Simulation summary

With MACE-MPA-0+D3(BJ) (machine-learned potential), we obtain for orthorhombic ordered Sn0.25Ge0.25Si0.5O2 (Pmmm) (+0.8% uniaxial strain along [010]) a mean atomic volume of 10 Å³ per atom.
With PET-MAD-S 1.6+D3(BJ) (machine-learned potential), we obtain for tetragonal Ba2PbSnH8 (P4mm) a mean atomic volume of 15 Å³ per atom.
With PBEsol, we obtain for Ba2TiSnO6 (Fm-3m) (at 8 GPa) a mean atomic volume of 13 Å³ per atom.
With PET-OMat-S+D3(BJ) (machine-learned potential), we obtain for WS2 (P63/mmc) (-2% biaxial strain in the (0001) plane) a mean atomic volume of 17 Å³ per atom. Experiment gives unstrained WS2 (P63/mmc) a volume of 17.68 Å³/atom (diffraction).